Computed values

- rock salt silicon carbide, under biaxial strain of +3% in the (001) plane: PBEsol+D3 (remark: without LO-TO splitting) top zone-centre optical mode 575 1/cm [experiment: unstrained SiC (3-layer polytype, F-43m): highest zone-centre phonon 795 cm⁻¹ (Raman)]
- Co-Nb-Al compound CoNbAl6 (space group #12): PBEsol density of states within about 0.2 eV of the Fermi energy 0.433 states/eV per atom
- WS3 (tungsten trisulfide) (space group #113), at a pressure of 2 GPa: HSE06 computed lowest direct bandgap 1.216 eV
- ordered Ta0.5Nb0.5C (space group #123), under biaxial strain of +1% in the (110) plane: PBEsol average volume per atom 11 Å³ per atom
- ordered W0.5Mo0.5S2, nanosheet, uniaxial Δa/a0 = +1.5% at fixed transverse dimensions, with a the shortest lattice vector: PBE electron affinity (EA) 4.2 eV
- Pt-Au-Bi-Sn compound PtAu3Bi2Sn2 (space group #156), at a pressure of 0.5 GPa: PBE total DOS at the Fermi energy 0.438 states/eV per atom
- MoReS4 (molybdenum rhenium sulfide), nanosheet, under an in-plane biaxial strain of +0.8%: r2SCAN WF 4.6 eV
- Sn2GeSiO8 (space group #82): PBE (remark: doubtful) hole conductivity effective mass (directional harmonic mean) 7.157 m_e
- In4BP5 (space group Cm), +2% biaxial strain in the (001) plane: r2SCAN average volume per atom 23 Å³ per atom
- pilsenite (Bi4Te3) (space group #166), under biaxial strain of -3% in the (0001) plane: GFN1-xTB (tight binding) average volume per atom 31 Å³ per atom [experiment: unstrained Bi4Te3 (R-3m): volume 34.22 Å³/atom (diffraction)]
- ScPb2NbO6 (scandium lead niobium oxide) (space group #25), under biaxial strain of -1.5% in the (010) plane: PBE strain energy 3.300 meV per atom, mean in-plane stress (negative in compression) -2.506 GPa
- SnCO4 (space group #12): PBE electron band mass 0.54 m_e
- Fe3Sb (iron antimonide) (space group #221): PBEsol elastic-constant Debye temperature TD 329.0 K
- CuPt-ordered Ga0.5Al0.5As: GW (G0W0 from PBEsol) computed lowest direct bandgap 1.709 eV
- Bi2Lu2AsCl (space group #156): LDA+SOC (remark: doubtful: it includes the strain energy of another functional's geometry) formation enthalpy -0.7 eV per atom
- Hf2CAl (space group Imm2): WC formation enthalpy -0.3 eV per atom
- Sn2SeTe (space group P4/mmm), on the lattice of Ge2SeTe: PBEsol lowest zone-centre optic mode frequency (negative when imaginary) 27.04 1/cm
- PbSi7C8 (space group P3m1), at 20 GPa: PET-OMat-S (machine-learned potential) lowest zone-centre optic mode frequency (negative when imaginary) 52.27 1/cm
- NbNi3 (space group Pmmn): PBEsol average volume per atom 12 Å³ per atom [experiment: volume 12.32 Å³/atom (diffraction)]
- Na2CoMnF7 (space group Imma): PBE+U unit-cell edge length a 7.664 Å, b lattice parameter 10.32 Å, unit-cell parameter c 7.433 Å
- Li3NbS4 (lithium niobium sulfide) (space group #215), under biaxial strain of +2.25% in the (001) plane: HSE06@PBE computed band gap 4.1 eV
- NaNbO3 (sodium niobate) (space group #160), under biaxial strain of +1.6% in the (0001) plane: PBEsol average volume per atom 13 Å³ per atom [experiment: unstrained NaNbO3 (Pbcm): volume 11.92 Å³/atom (diffraction)]
- BeBrCl (space group #55), ε_[001] = -1%, uniaxial: PBE+D3(BJ) static k value 4
- Mg2GeSiO6 (space group #146), under biaxial strain of -0.5% in the (0001) plane: rigid-ion Morse (force field) average volume per atom 10 Å³ per atom